Compound	Symmetry	Case	Functional	Remark	Result	experiment
Bi2SnMg	Pmmn	-	r2SCAN	-	density ρ 8.011 g/cm3; average nearest-neighbor distance ⟨d_NN⟩ 3.097 angstrom; a 3.468 angstrom; b lattice parameter 6.188 angstrom; length of lattice vector c 10.84 angstrom; avg. NN distance at the Mg site (8 neighbors) 3.216 angstrom	-
Ge6SSe2Te3	C2/m	-	HSE06@PBE	-	computed lowest direct bandgap 0.549 eV	-
wurtz-stannite ZnCu2SiS4	-	uniaxial strain ε = +1.5% along [001]	PBEsol	-	strong-absorption onset (α = 10 μm⁻¹) 2.800 eV; R at 589 nm 27.48 %; n at 589 nm 3.199; 589 nm extinction coefficient 0.122; n at 193 nm 2.403; 193 nm extinction coefficient 1.915	-
SrBa2I6	P-62m	uniaxial strain ε = -1.6% along [11-20]	HSE06	-	volume 41 Å3/atom	-
M'-TaYO4	-	applied [010]–[001] shear of +3.6%	AM05	-	electron effective mass m* 1.71 m_0	-
HfInAlMgO6	R3	-	r2SCAN+rVV10	doubtful	direction-averaged hole mass m_h (harmonic mean) 3.044 m_0	-
HgZn3MnZr	R3m	uniaxial strain ε = +0.8% along [0001]	HSE12s	-	computed band gap 0.0 eV	-
Au6Ta7	R-3m	-	EAM (force field)	-	volume 19 Å3/atom	-
TiSi	P2_13	at the lattice parameters of MnSi	HSE06	-	computed band gap 0.0 eV	unstrained TiSi (Pnma): band gap 0 eV (metallic, no gap)
In2CuSnNi2	P3m1	-	MACE-MPA-0 (machine-learned potential)	-	enthalpy of formation 0.1 eV per atom	-
WB4	Immm	-	PBEsol	-	volume 8 Å3/atom	WB4 (P63/mmc): volume 7.42 Å³/atom (diffraction)
C4H12F4O2Te2Ge2	P-1	at 4.5 gigapascals	rVV10	doubtful	direction-averaged hole mass m_h (harmonic mean) 1.890 m_0	-